First-principles data

* B$_{2}$NP [P3m1, no. 156]: GGA-PBEsol B$_{0}$ 218 GPa
* Ga3BP3Sb [P3m1]: PET-OMat-S (machine-learned potential) B$_{0}$ 74 GPa
* ordered Sn$_{1.5}$Ge$_{0.5}$C [P6$_{3}$mc, no. 186]: PET-OMat-S (machine-learned potential) B$_{0}$ 75 GPa
* wurtzite GaP [P6$_{3}$mc, no. 186]: r²SCAN B$_{0}$ 88 GPa; vs measured: GaP (F-43m): bulk modulus 88 GPa (293 K)
* cubic InN: PBE+D3(BJ) B$_{0}$ 128 GPa; vs measured: InN (wurtzite, P63mc): bulk modulus 126 GPa
* Ni3Sn2Sb2 [Cm]: PET-OMat-S (machine-learned potential) B$_{0}$ 98 GPa
* D022 Al$_{3}$Ta [I4/mmm, no. 139]: PET-MAD-S 1.6 (machine-learned potential) B$_{0}$ 131 GPa
* NNb [I4$_{1}$md, no. 109]: r²SCAN B$_{0}$ 332 GPa; vs measured: NNb (hexagonal epsilon-NNb, P63/mmc): bulk modulus 373.3 GPa (ceramic, 300 K, ultrasonic interferometry)
* YAlP2 [P3m1]: GGA-PBE B$_{0}$ 60 GPa
* Li$_{2}$NbO$_{6}$P [R3, no. 146]: SevenNet-l3i5 (machine-learned potential) B$_{0}$ 84 GPa
* Mo$_{3}$Pd [Pm-3m, no. 221]: EAM (force field) B$_{0}$ 148 GPa
* In$_{3}$PSb$_{2}$ [I-4m2, no. 119]: GGA-PBE B$_{0}$ 43 GPa
* CN$_{4}$Nb$_{4}$Ta [Amm2, no. 38]: PET-OMAD-S (machine-learned potential) B$_{0}$ 294 GPa
* N$_{5}$Sc$_{3}$Y$_{2}$ [Immm, no. 71]: MACE-MPA-0 (machine-learned potential) B$_{0}$ 187 GPa
* ordered Ba$_{0.5}$Sr$_{0.5}$ZrO$_{3}$ [Fm-3m, no. 225]: MACE-MPA-0 (machine-learned potential) B$_{0}$ 153 GPa
* CoFeNi [I4mm, no. 107]: MEAM (force field) B$_{0}$ 193 GPa; vs measured: CoFeNi (alloy, Fm-3m): bulk modulus 177 GPa (from single-crystal sound velocities)
* Cr$_{2}$N$_{2}$VW [P4mm, no. 99]: PET-OMat-S (machine-learned potential) B$_{0}$ 296 GPa
* HfAs [Fm-3m]: GGA-PBE B$_{0}$ 127 GPa
* ordered Zn$_{0.5}$Hg$_{0.5}$S [P3m1, no. 156], in the unit cell of CdHgS$_{2}$: GGA-PBE B$_{0}$ 30 GPa
* ordered In$_{0.6}$Ga$_{0.2}$Sc$_{0.2}$N [R3m, no. 160]: PET-OMat-S (machine-learned potential) B$_{0}$ 128 GPa
* CCd$_{3}$Ga [Pm-3m, no. 221]: r²SCAN B$_{0}$ 67 GPa
* MgS$_{2}$ [C2/m, no. 12]: MACE-MPA-0 (machine-learned potential) B$_{0}$ 64 GPa
* geikielite (MgO$_{3}$Ti) [R-3, no. 148]: GGA-PBE B$_{0}$ 160 GPa; vs measured: bulk modulus 161 GPa (single crystal, high-pressure single-crystal X-ray diffraction)
* MgSe$_{2}$Sr [R-3m, no. 166]: PET-MAD-S 1.6 (machine-learned potential) B$_{0}$ 55 GPa